Calculated properties

r2SCAN predicts that the Ca-Mg-Pd compound CaMg$_{2}$Pd [Cmcm] has a ΔH$_{f}$ of -0.48 eV/atom. r2SCAN gives TiWO4 [P21/c] a ΔH$_{f}$ of -2.69 eV/atom. r2SCAN gives the (111) CsCl-type iron rhodium surface a surface energy σ of 2.40 J/m2. r2SCAN+U gives Cu2OsSbO6 [R-3] a mass density of 8.28 g/cm^3 and an energy relative to the most stable decomposition products of 114 meV atom⁻¹. PET-MAD, harmonic, on a structure that the potential relaxed and DFT didn't predicts that ZnIn$_{2}$SiN$_{4}$ [Pc] has a lowest Γ-point optical phonon frequency from a machine-learned potential (negative if imaginary) of 103 1/cm, a highest Γ-point phonon frequency without LO-TO splitting (machine-learning potential) of 804 1/cm, a phonon ω$_{min}$ over cell-doubling q (ML potential, < 0 if imaginary) of 74 1/cm, an imaginary soft-mode frequency from an ML potential (most negative value, 0 if none) of 0 1/cm, a highest phonon frequency from a machine-learned interatomic potential of 854 1/cm and a ⟨ω$_{ph}$⟩ (ML potential) of 411 1/cm. r2SCAN+rVV10 predicts that Y$_{2}$Sc$_{3}$P$_{3}$ (yttrium scandium phosphide) [C2/m] has a ΔH$_{f}$ of -1.25 eV/atom. r2SCAN predicts that the V-Cr-Ru compound V$_{3}$CrRu$_{4}$ [Im$\bar{3}$m] has a ΔH$_{f}$ of -0.23 eV/atom. r2SCAN gives Ti2MnFeRuCu [P4/nmm] (remark: the magnetic order is undecided) a magnetic moment per atom of 0.31 μB/atom. r2SCAN predicts that the (0001) facet of TiBe$_{3}$O (titanium beryllium oxide) [P3] has a surface energy σ of 1.83 J/m2. r2SCAN gives Mn$_{2}$CrTeS$_{2}$ [Ibam] a magnetic moment per atom of 0.00 μB/atom. r2SCAN predicts that Ta$_{3}$C (tantalum carbide) [P2$_{1}$/m] has a magnetic moment per atom of 0.00 μB/atom. r2SCAN gives Ba$_{2}$Ti$_{3}$Sb$_{4}$ (barium titanium antimonide) [Ibam] a magnetic moment per atom of 0.44 μB/atom. r2SCAN+rVV10 predicts that the (0001) rhombohedral tetraaluminium tricarbide surface [R$\bar{3}$m] has an ionization potential (IP) of 4.16 eV. r2SCAN+DMFT at 600 K, paramagnetic predicts that CrTh$_{2}$N$_{3}$ (chromium thorium nitride) [Immm] (double counting: following, bands: r2scan, kelvin: 600) has a paramagnetic DMFT band gap of 0.0 eV, a maximum persistent local magnetic moment along one axis in the paramagnetic state (DMFT) of 2.58 μ_B and a largest single-axis instantaneous local moment from dynamical mean-field theory of 2.94 μ_B. r2SCAN+DMFT at 600 K, paramagnetic gives MgV$_{2}$Se$_{3}$ (magnesium vanadium selenide) [P6$_{3}$/mcm] (double counting: following, bands: r2scan, kelvin: 600) a DMFT band gap in the paramagnetic phase of 1.6 eV, a maximum persistent local magnetic moment along one axis in the paramagnetic state (DMFT) of 2.92 μ_B and a largest single-axis instantaneous local moment from dynamical mean-field theory of 3.04 μ_B. r2SCAN gives the (111) surface of RbNa2P [Fm-3m] a surface energy σ of 0.27 J/m2. r2SCAN+U predicts that LiAlMo$_{4}$O$_{8}$ (lithium aluminum molybdenum oxide) [F$\bar{4}$3m] has a magnetic moment per atom of 0.00 μB/atom. r2SCAN+rVV10 gives CuWF$_{8}$ (copper tungsten fluoride) [P6$_{3}$/mmc] (remark: the magnetic order is undecided) a maximum atomic magnetic moment μ$_{max}$ of 0.62 μ_B, a saturation magnetic polarisation J$_{s}$ of 0.00 T and an energy gain of the FM state over the most stable alternative spin configuration of 0.0 meV per magnetic atom. r2SCAN+rVV10 gives θ-Al2O3 [C2/m] a ΔH$_{f}$ of -3.35 eV/atom. In the lab, Al2O3 (corundum, R-3c) shows a formation enthalpy of -1675.7 kJ/mol (single crystal, 298.15 K, combustion calorimetry). r2SCAN+U predicts that Ni2Ge3O8 [R-3m] has a ΔH$_{f}$ of -1.64 eV/atom. r2SCAN gives intermetallic DyFe6Ga6 [Immm] a cell volume per atom of 14.2 Å³ per atom. r2SCAN+rVV10 gives BiPtS$_{3}$ (bismuth platinum sulfide) [C2/m] a mass density of 6.99 g/cm^3, an energy relative to the most stable decomposition products of 127 meV atom⁻¹ and an atomisation energy per atom of 3.92 eV/atom. r2SCAN gives HTB-FeF3 [Cmcm] a G of 38 GPa and an elastic modulus (E) of 79 GPa. r2SCAN gives LiZn$_{2}$ScS$_{4}$ (lithium zinc scandium sulfide) [P3m1] a cell volume per atom of 19.7 Å³ per atom. r2SCAN predicts that Sr$_{3}$Cu$_{2}$O$_{4}$ (strontium copper oxide) [Cmcm] has a ΔH$_{f}$ of -2.15 eV/atom. r2SCAN gives Mn$_{4}$N$_{3}$ (manganese nitride) [P4/nmm] a cell volume per atom of 10.2 Å³ per atom. r2SCAN+U predicts that Fe$_{3}$SnO$_{5}$F$_{3}$ [Pm] has a computed smallest direct gap of 2.37 eV. r2SCAN predicts that Cu$_{3}$MgAl$_{2}$O$_{6}$ (copper magnesium aluminum oxide) [C2/m] has a bulk elastic modulus of 167 GPa. r2SCAN+DMFT at 600 K with J = 0.95 eV and a fixed double counting, paramagnetic gives MoMn$_{2}$C (molybdenum manganese carbide) [Pnma] (j: 0.95, double counting: fixed, bands: r2scan, kelvin: 600) a paramagnetic DMFT band gap of 0.0 eV, a maximum persistent local magnetic moment along one axis in the paramagnetic state (DMFT) of 1.18 μ_B and a largest single-axis instantaneous local moment from dynamical mean-field theory of 2.42 μ_B. r2SCANh gives lanthanum aluminium oxide [P$\bar{1}$] a computed smallest direct gap of 5.06 eV, a mass density of 5.27 g/cm^3 and an energy relative to the most stable decomposition products of 207 meV atom⁻¹. In experiments on LaAlO3 (R-3c), the band gap is 5.6 eV (single crystal, optical measurement). In experiments on LaAlO3 (perovskite, R-3c), the density is 6.532 g/cm³ (from unit-cell volume). r2SCAN predicts that NiCuSi$_{2}$ (nickel copper silicide) [Pmmm] has a mass density of 5.89 g/cm^3, an energy relative to the most stable decomposition products of 14 meV atom⁻¹, an atomisation energy per atom of 4.74 eV/atom and a density of states at the Fermi level of 0.20 per eV per atom. r2SCAN predicts that LuNbO$_{3}$ (lutetium niobium oxide) [Pnma] has a magnetic moment per atom of 0.00 μB/atom.